crystal	space group	case	method	result	observed
rhombohedral GaInO3	R3c	uniaxial strain ε = +4.5% along [0001]	HSE06@PBE	calculated smallest direct gap 3.111 eV	unstrained GaInO3 (β-Ga2O3 type, C2/m): band gap = 3.3 eV (approximate)
Sn2Ge2P2IBr	-	atomically thin sheet, in-plane strain: -0.75%, biaxial	PW91	calculated smallest direct gap 1.062 eV	-
monoclinic Na2H2BiI	Pm	-	HSE06@PBE	calculated smallest direct gap 1.658 eV	-
CuPt-ordered Ga0.5Al0.5As	-	uniaxial strain ε = -2.25% along [0001]	LDA	calculated smallest direct gap 0.674 eV	-
InGa3PAs3	Pm	-2.25% uniaxial strain along [010]	PBE0@PBE	calculated smallest direct gap 1.549 eV	-
hexagonal ordered W0.5Mo0.5Te2	P-6m2	-	r2SCAN+rVV10	calculated smallest direct gap 0.976 eV	-
GeSiO4	P21/c	+1.5% uniaxial strain along [001]	PBEsol	calculated smallest direct gap 2.918 eV	-
sibirskite (CaHBO3)	-	-1% biaxial strain parallel to (001)	RPBE+D3	calculated smallest direct gap 5.270 eV	-
BiAgCl4	-	atomically thin sheet	LDA	calculated smallest direct gap 1.384 eV	-
trigonal Se	P3221	at 2 GPa	LDA	calculated smallest direct gap 0.545 eV	Se (P3221) at ambient pressure: smallest direct gap = 1.95 eV (at an unstated temperature)
Li3Cl2F	I4/mmm	-	HSE06@PBE	calculated smallest direct gap 7.745 eV	-
GaIn4AlTe3Se3	-	atomically thin sheet, in-plane strain: -0.75%, biaxial	HSE06@PBE	calculated smallest direct gap 2.429 eV	-
rhombohedral AlFe2BiO6	R3	-	HSE06	calculated smallest direct gap 2.683 eV; largest spin moment on one atom 4.131 μB	-
trigonal ordered CdS0.5Se0.5	P3m1	-	HSE06@PBE	calculated smallest direct gap 1.388 eV	-
Sn3SiO8	P2/m	-	r²SCAN	calculated smallest direct gap 1.713 eV	-
rhombohedral ordered Ge0.4Si0.6	R-3m	+1.5% biaxial strain parallel to (11-20)	GFN1-xTB (tight binding)	calculated smallest direct gap 0.559 eV	-
α-WO3	P4/nmm	-3% biaxial strain parallel to (001), zero out-of-plane strain	GW (G₀W₀@PBE)	calculated smallest direct gap 1.250 eV	unstrained WO3 (P21/c): smallest direct gap = 3.5 eV (direct optical gap, photoelectrochemical)
2H-Si0.5Ge0.5	-	-	GW (G₀W₀@PBE)	calculated smallest direct gap 0.971 eV	-
wurtzite LiCl	-	-	GW (G₀W₀@LDA)	calculated smallest direct gap 8.809 eV	LiCl (Fm-3m): band gap = 9.5 eV (approximate, exciton absorption not clearly separated, optical absorption)
WMoSe2Te2	P3m1	-	HSE06	calculated smallest direct gap 1.632 eV	-
orthorhombic TiSi2O6	C222	-	LDA	calculated smallest direct gap 4.361 eV	-
rhombohedral In3Sc4N7	R-3m	R-3m ordering, 29% unlike pairs	LDA	calculated smallest direct gap 1.501 eV	-
rhombohedral Ag3AsO3	R3c	-	HSE06@PBE	calculated smallest direct gap 3.270 eV	-
monoclinic NbLi7As4	C2/c	-	r²SCAN	calculated smallest direct gap 1.779 eV	-